Computed values

Task: estimate the HSE result for LiCuS (F-43m).
Answer: calculated minimum direct band gap 2.31 eV

Task: estimate the r2SCAN+U with independent particles and r2SCAN+U's gap, where absorption reaches 1 per μm result for calcium manganate (CaMnO<sub>3</sub>) (R-3) (remark: by direct transitions alone, 0.04 eV above the indirect gap).
Answer: photon energy at which the absorption coefficient reaches 1 μm⁻¹ 2.76 eV

Q: What does r²SCAN give for CaCoH<sub>3</sub> (Pm-3m)?
A: The mean atomic volume is 8.8 Å3/atom.

Q: What does r2SCAN+rVV10 give for AgP2 (P21/c) (temperature: 300)?
A: The c-axis phonon thermal conductivity κ<sub>ph</sub> at room temperature (Boltzmann transport equation, r²SCAN meta-GGA) is 1.70 W/mK.
In the lab, it shows a thermal conductivity of 1.2 W/(m K) (polycrystal, 295 K, less the electrons' part, lattice part of the measured thermal conductivity).

Task: estimate the r²SCAN result for Y<sub>2</sub>ScH<sub>3</sub>O<sub>3</sub> (Imm2).
Answer: net magnetic moment μ 0.00 μ_B/atom

Q: What does Boltzmann equation in PET-MAD, on a structure that the potential relaxed and DFT didn't give for Lu<sub>2</sub>YN<sub>3</sub> (Immm) (temperature: 300, grain: 50)?
A: The wave-like tunneling fraction of κ<sub>L</sub> at room temperature from the Boltzmann transport equation with a machine learning potential is 1.00 %, the 4ph share of the total scattering rate of heat-carrying phonons at room temperature (phonon BTE with an ML potential) is 7.0 %, the MFP below which phonons contribute 50% of κ<sub>lat</sub> at room temperature (ML potential, BTE) is 89.3 nm, the κ<sub>ph</sub>(300 K) along a from Boltzmann transport with a machine-learned force field is 21.20 W/mK, the MLIP-based phonon thermal conductivity in the b direction at room temperature from Boltzmann transport theory is 17.28 W/mK and the c-axis lattice thermal conductivity at room temperature from the Boltzmann transport equation with a machine-learned potential is 18.25 W/mK.

Q: What does r²SCAN give for Hf2N2Cl (P-3m1)?
A: The incompressibility is 117 GPa.

Q: What does r²SCAN give for ZrTi (P-6m2)?
A: The shear modulus μ is 47 GPa and the tensile modulus is 121 GPa.

Task: estimate the r2SCANh result for CdGa36P36S (R3) (no spin).
Answer: formation energy -0.55 eV/atom

Q: What does r²SCAN give for La<sub>2</sub>Rh<sub>3</sub>CuGe<sub>4</sub> (P-4m2)?
A: The mean atomic volume is 18.6 Å3/atom.

Q: What does r2SCAN, with HSE06's ε∞ give for Li<sub>2</sub>VHO<sub>2</sub> (P-3m1)?
A: The static dielectric constant is 13.2.

Task: estimate the HSE result for LiAlTa<sub>2</sub>O<sub>5</sub> (P-6c2).
Answer: calculated band gap 1.52 eV

Task: estimate the r²SCAN result for Nb2B2C (P-6m2).
Answer: mean atomic volume 10.0 Å3/atom

Task: estimate the a learned potential, on a structure that the potential relaxed and DFT didn't result for Zn2Pt3Se8 (R-3m).
Answer: volume of the MLFF-optimized structure without DFT optimization 21.29 Å3/atom, MLIP formation energy (MLIP-relaxed structure, no DFT relaxation) -0.415 eV/atom and ML-potential decomposition energy (negative if stable, structure relaxed by the potential and not by DFT) 154 meV atom⁻¹

Q: What does r2SCAN, of the electrons alone, at long wavelengths give for Pa<sub>3</sub>Ir<sub>3</sub>Sb<sub>4</sub> (I-43d)?
A: The birefringence Δn is 0.000 and the refractive index is 5.451.

Q: What does r2SCAN+rVV10 give for Cs<sub>2</sub>NiTe<sub>2</sub> (Pbam)?
A: The shear modulus μ is 13 GPa and the tensile modulus is 32 GPa.

Task: estimate the r²SCAN result for Li3MgPt2H12 (P-4m2).
Answer: shear modulus μ 30 GPa and tensile modulus 74 GPa

Q: What does r2SCAN+D3 give for the (101) surface of Ta3SeS8 (P21/m)?
A: The surface energy is 0.33 J/m2.

Task: estimate the HSE06+D3 result for Cd<sub>2</sub>GeSiP<sub>4</sub> (I-4).
Answer: mean atomic volume 21.0 Å3/atom

Q: What does r²SCAN give for Ge<sub>9</sub>Si (Imm2)?
A: The incompressibility is 74 GPa.

Q: What does r²SCAN give for Mg<sub>2</sub>ZnGa<sub>4</sub> (I4/mmm)?
A: The volumetric mass density is 5.10 g/cm³, the energy above the convex hull of competing phases is 22 meV atom⁻¹, the E<sub>coh</sub> per atom is 2.44 eV/atom and the electronic density of states at the Fermi level N(E<sub>F</sub>) is 0.39 per eV per atom.

Task: estimate the r2SCAN+U result for TlCuF<sub>6</sub> (R-3).
Answer: mean atomic volume 12.9 Å3/atom

Task: estimate the r2SCAN, from the optical spectrum result for Cu<sub>2</sub>SCl (P-4m2).
Answer: ω<sub>p</sub>,intra 3.15 eV

Task: estimate the r2SCAN+D4 result for cinnabar-type mercury oxide.
Answer: formation energy -0.43 eV/atom
In the lab, it shows a formation enthalpy of -90.5 kJ/mol (yellow, hexagonal).

Task: estimate the r²SCAN result for marcasite-type ruthenium ditelluride (001) (Pnnm).
Answer: surface energy 1.05 J/m2

Q: What does r2SCANh give for Ba3Nb5O14N (P4bm)?
A: The calculated band gap is 1.70 eV.

Task: estimate the HSE result for MgZn<sub>3</sub>S<sub>4</sub> (P-43m).
Answer: calculated minimum direct band gap 3.57 eV
In the lab, Zn0.75Mg0.25S (alloy, P63mc) shows a band gap of 3.95 eV (film, 300 K, optical transmission).

Task: estimate the r²SCAN result for Hf<sub>3</sub>TiO<sub>8</sub> (P-1).
Answer: volumetric mass density 8.84 g/cm³, energy above the convex hull of competing phases 27 meV atom⁻¹ and E<sub>coh</sub> per atom 7.53 eV/atom

Q: What does Boltzmann equation in r2SCAN+rVV10 give for GaAlS<sub>3</sub> (Cm) (temperature: 300)?
A: The average κ<sub>lat</sub> (r2SCAN+vdW, 300 K) is 14.3 W/mK, the minimum principal component of κ<sub>ph</sub>(300 K) from the BTE at the r²SCAN level is 9.08 W/mK, the anisotropy factor κ<sub>lat</sub>(max)/κ<sub>lat</sub>(min) at room temperature from the BTE with the r2SCAN meta-GGA is 2.43, the ⟨Γ/ω⟩ (phonon BTE, r2SCAN, 300 K) is 0.86 % and the proportion of κ<sub>L</sub> due to wave-like phonon tunnelling at room temperature (Boltzmann equation, r2SCAN) is 0.38 %.

Q: What does HSE give for GaSbTe (Pnma)?
A: The calculated minimum direct band gap is 1.71 eV.

Q: What does r2SCAN+rVV10 give for tin sesquiselenide (Sn<sub>2</sub>Se<sub>3</sub>) (P-3m1)?
A: The transport spin polarisation P<sub>t</sub> (negative for minority spin) is 0.00 %, the r.m.s. velocity on the Fermi surface is 5.03 10⁵ m/s, the lowest plasma frequency ω<sub>p</sub> along any direction is 2.55 eV, the resistivity scaling figure of merit ρ<sub>0</sub> × λ is 32.0 10⁻¹⁶ Ω m², the best-axis ρλ product is 29.6 10⁻¹⁶ Ω m² and the resistivity–mean free path product along the least favorable axis is 38.2 10⁻¹⁶ Ω m².

Task: estimate the r2SCAN+rVV10 result for TlNbI<sub>6</sub> (01-12) (R3) (remark: may be polar).
Answer: surface energy 0.19 J/m2